Formula	Symmetry	Theory	Volume [Å³ per atom]	expt.
orthorhombic Mg2Zr4Ti	Cmmm, #65	r2SCAN	22.9	-
monoclinic Na2Mo2O5(SeO3)2	C2/c, #15	r2SCAN	13.5	-
monoclinic La8CoCu2	C2/m, #12	r2SCAN	29.4	-
rhombohedral Ca3PdZn8	R-3m, #166	r2SCAN	18.1	-
rhombohedral Pt3TeS8	R-3m, #166	r2SCAN+rVV10	21.0	-
La2PtCu	Amm2	r2SCAN	25.3	-
monoclinic K2Pt(CN)4I2	P2_1/c, #14	r2SCAN	22.1	volume = 21.68 Å³/atom (diffraction)
rhombohedral ScCu3	R-3m, #166	r2SCAN	14.2	-
orthorhombic Er5Bi3	Pnma, #62	r2SCAN+rVV10	28.0	-
rhombohedral Li3BaTcN3	R-3, #148	r2SCAN	12.8	-
orthorhombic K2AuTaSe4	Fddd, #70	r2SCAN+rVV10	29.4	-
orthorhombic Sc6MgRh5	Immm, #71	r2SCAN	17.2	-
tetragonal MgZr2Ir3	P4/mmm, #123	r2SCAN	16.9	-
tetragonal ordered Zr0.5Ti0.5In	P4/mmm, #123	r2SCAN	20.7	-
Ti2Co3Si	P63/mmc	r2SCAN	12.1	-
orthorhombic TaW3	Cmcm, #63	r2SCAN	16.3	-
triclinic Tl2SrFeBr6	P-1, #2	r2SCAN+U+rVV10	32.4	-
Mn5Ru6Si	Immm	r2SCAN	13.2	-
tetragonal Ta2CoAu	P4mm, #99	r2SCAN	15.9	-
monoclinic CaMn2PuO6	Cm, #8	r2SCAN+U	11.2	-
triclinic C11H8IN3O	P-1, #2	r2SCAN+rVV10	10.7	volume = 11.51 Å³/atom (298 K, diffraction)
hexagonal Ti3Ni2In3	P-62m, #189	r2SCAN	16.7	-
tetragonal SrCoIrGe2	I-4m2, #119	r2SCAN	18.4	-
orthorhombic La2FeC	Immm, #71	r2SCAN+rVV10	25.4	-
Ti2NbSi6	C222	r2SCAN	14.2	-
monoclinic LaMg3Ga2	C2/m, #12	r2SCAN	22.9	-
Sr2CaIrO6	P21/c	r2SCAN	13.8	-
rhombohedral FrLaS2	R-3m, #166	r2SCAN+rVV10	33.1	-
hexagonal FeOs2Be3	P6_3/mmc, #194	r2SCAN	10.1	-
triclinic C22H30N4O2	P-1, #2	r2SCAN+rVV10	8.2	-
trigonal CaLa2C	P-3m1, #164	r2SCAN	31.8	-
monoclinic Ni6PtB3	P2_1/m, #11	r2SCAN	9.8	-